Calculated properties

B2NP (space group Cm), silicon atom occupying a nitrogen lattice site (site 1 of 3), on 1 of 8 sublattice sites by r2SCAN meta-GGA (remark: doubtful: it includes the strain energy of another functional's geometry) => substitutional energy 2.18 eV
ordered Cd0.75Zn0.25Te0.25Se0.75 (space group R3m) by SevenNet-0 (machine-learned potential) => formation energy -0.60 eV/atom
Ga3NPAs (space group P3m1) by DFT-LDA => unit-cell edge length a 3.654 Å, c 9.051 Å
hafnium zirconium tantalum selenide HfZrTaSe6, neutral missing selenium atom (next to 2 Hf and 1 Ta) in a sheet, supercell size: 27 atoms, reference: pure elements by DFT (PBE) (remark: doubtful: it includes the strain energy of another functional's geometry) => formation energy E_f 3.07 eV
Au5CuSn6 (space group C2/m) by DFT (PBEsol) => unit-cell edge length a 13.19 Å, b-axis length 4.305 Å, c 9.245 Å, density ρ 11.14 g/cm3, nearest-neighbor distance averaged over all atoms 2.736 Å, β angle of the conventional unit cell 91.64 degrees
beta-Ge3N4 (space group P6_3/m), aluminum atom occupying a germanium lattice site, on 1 of 12 sublattice sites by DFT (PBE) (remark: doubtful: the moment doesn't fit the electron count, so bands are partly filled on this k-mesh) => net spin magnetization integrated over the cell 0.831 Bohr magnetons, maximum site-projected spin moment 0.086 Bohr magnetons
ordered PtS0.5Se1.5 (space group Cm) by revPBE (remark: doubtful: it includes the strain energy of another functional's geometry) => formation energy -0.25 eV/atom
scandium tantalum gallium arsenide Sc2Ta2GaAs (space group F222), (110) face, slab thickness = 4.5 Å by r²SCAN+D3(BJ) (remark: doubtful: it includes the strain energy of another functional's geometry) => E_surf 1.97 J m⁻²
In2Al3As5 (space group Imm2) by PBE0@PBE => calculated minimum direct band gap 2.249 eV
cobalt palladium silicide CoPdSi2 (space group P2_1), (001) face, slab thickness = 4.6 Å by DFT-LDA (remark: doubtful: it includes the strain energy of another functional's geometry) => E_surf 1.48 J m⁻²
TeSe5 (space group P1) by PBE+D3(BJ) => maximum phonon frequency at Γ (simulation cell) 206.8 cm-1, ΔE_mix vs. P3121 Te and P3121 Se -2.303 meV per atom
indium selenide InSe (space group Pnnm) by DFT (PBE) => unit-cell edge length a 4.944 Å, b-axis length 11.12 Å, c 4.186 Å, density ρ 5.594 g/cm3, nearest-neighbor distance averaged over all atoms 2.675 Å, separation of the closest pair of atoms 2.675 Å [lab value: InSe (rhombohedral, R3m): density 5.59 g/cm³]
AlPS4 (space group P-42c), zinc atom occupying an aluminum lattice site, on 1 of 4 sublattice sites by PBE+D3(BJ) => unit-cell edge length a 5.696 Å, c 8.633 Å, average bond length at the dopant site (4 nearest neighbors) 2.349 Å, change in average atomic volume 0.133 %
Hf2TiSi3O12 (space group P2) by DFT (PBEsol) => formation energy -3.07 eV/atom
ZrSiO4 (space group Pmc2_1) by DFT (PBEsol) => mean atomic volume 17.1 A^3/atom [lab value: ZrSiO4 (I41/amd): volume 10.88 Å³/atom (diffraction)]
tin sulfide SnS (space group Pnma), (010) face, slab thickness = 4.0 Å by DFT-LDA => E_vac − E_CBM 4.21 eV [lab value: SnS (Pnma): electron affinity 3.65 eV (single crystal, 300 K, XPS and IPES)]
W-Mo compound W5Mo2 (space group Fmmm) by MACE-MPA-0 (machine-learned potential) => formation energy 0.00 eV/atom
rock-salt RbH (space group Fm-3m), (110) surface, 10.5 Å film by PBE+D3(BJ) (remark: doubtful: it includes the strain energy of another functional's geometry) => E_surf 0.35 J m⁻²
ferroelectric LiNbO3 (11-20) surface (space group R3c), slab thickness = 5.1 Å by MACE-MPA-0 (machine-learned potential) => E_surf 0.80 J m⁻²
ordered Mg0.5Zn0.5O (space group Pm), gallium atom occupying a zinc lattice site (site 1 of 3), on 1 of 6 sublattice sites by PBEsol+D3(BJ) (remark: doubtful: it includes the strain energy of another functional's geometry) => substitutional energy 0.95 eV
MgZnSiO4 (space group Imma) by DFT (PBE) => formation energy -2.34 eV/atom
Ti2CN (space group R-3m) by DFT (PBEsol) => unit-cell edge length a 3.002 Å, c 14.74 Å
cobalt platinum silicide CoPtSi2 (space group Pmc2_1), (010) face, slab thickness = 5.9 Å by PET-OMat-S (machine-learned potential) => E_surf 1.94 J m⁻²
Ta3Nb3PN5 (space group C2) by DFT-LDA => formation energy -1.47 eV/atom